DFT results

DFT-r2SCAN gives theta-Al2O3 a cell parameter a of 11.80 Å, a lattice parameter b of 2.909 Å and a cell length c of 5.619 Å. When it is measured, a = 11.86, c = 5.63 Å (powder, X-ray diffraction, on the paper's own axes).
DFT-PBE predicts that the (0001) surface of NiSi2 in P-3m1 (5.3 Å film) (remark: doubtful) has a near-Fermi-level density of states (DOS, window half-width ≈ 0.2 eV) of 0.894 states/eV per atom.
DFT-PBEsol gives Sc6FeSb2 in P-62m, #189 a cell parameter a of 7.547 Å, a cell length c of 3.839 Å, a mass density of 4.991 g/cm3, a nearest-neighbor distance averaged over all atoms of 2.795 Å and a mean Sc–neighbor distance (2 nearest neighbors) of 2.789 Å. Experimentally, Sc6FeSb2 (P-62m) has a = 7.587, c = 3.937 Å (diffraction).
PET-OMat-S (machine-learned potential) predicts that ordered Ba0.5Ca0.5F2 in R-3m, #166 has a V/N of 17.3 A^3/atom.
DFT-r2SCAN gives the neutral palladium vacancy in K2PdC2 in P-3m1, #164 (30-atom cell) an avg. 1NN radial relaxation around the defect (+ outward, − inward) of 0.010 Å and a maximum host-atom displacement Δr_max of 0.096 Å.
DFT-PBEsol gives a gallium-on-lead substitution (8-fold site) in shandite-type Ni3Pb2Se2 (12.5% Ga) (remark: doubtful) a near-Fermi-level density of states (DOS, window half-width ≈ 0.4 eV) of 0.534 states/eV per atom.
DFT-PBEsol predicts that a (100) surface slab of CaPd2As2 (about 9 Å thick (on the ordered crystal's own axes), with P for the outermost As) has a calculated VBM–CBM gap of 0.00 eV.
RPBE predicts that a (0001) surface slab of Ge3N4 (about 8 Å thick, with P for the outermost N) has an electron affinity (EA) of 4.49 eV.
PET-OMAD-S (machine-learned potential) predicts that SnGe in P-6m2 has a ΔEf of 0.03 eV per atom.
DFT-r2SCAN gives Mg5In (10-10) in P-62m, #189 (4.8 Å film) (remark: doubtful) a near-Fermi-level density of states (DOS, window half-width ≈ 0.2 eV) of 0.635 states/eV per atom.
DFT-PBEsol gives InGa2P3 (110) in Cmc2_1, #36 (7.7 Å film) an electron affinity (EA) of 3.78 eV.
DFT-PBEsol predicts that a (11-20) surface slab of ordered Cs0.5K0.5Br (about 7 Å thick, with Tl for the outermost Cs) has a nearest-neighbor distance averaged over all atoms of 3.179 Å, a distance between the outermost atomic planes of 4.272 Å and a distance from a substituted site to the nearest host atom in the film of 3.180 Å.